[r2SCAN+D3] CdCl2-type nickelous iodide (remark: in its own antiferromagnetic order): magnetization M = 0.00 μB/atom
[DFT-PBEsol] Ta2Mn3O8 [I41/a] (remark: in its own antiferromagnetic order): magnetization M = 0.00 μB/atom
[SCAN] AlSc2 [P63/mmc]: magnetization M = 0.28 μB/atom
[r2SCAN+D3] iridium: magnetization M = 0.00 μB/atom
[B3LYP] GdFeO3 [Pnma] (remark: in its own antiferromagnetic order): magnetization M = 0.00 μB/atom; vs expt.: saturation moment per atom = 0.0098 μB (orthoferrite, in a saturating field, weak ferromagnetic moment of canted antiferromagnet)
[r2SCAN0] B2 IrSc [Pm-3m]: magnetization M = 0.00 μB/atom
[rVV10] monoclinic chromic chloride (remark: in its own antiferromagnetic order): magnetization M = 0.00 μB/atom; vs expt.: CrCl3 (rhombohedral low-temperature phase, R-3): saturation moment per atom = 0.75 μB (in a saturating field, 2 K, magnetization)
[RPBE] FeAl [Pm-3m] (remark: in its own antiferromagnetic order): magnetization M = 0.00 μB/atom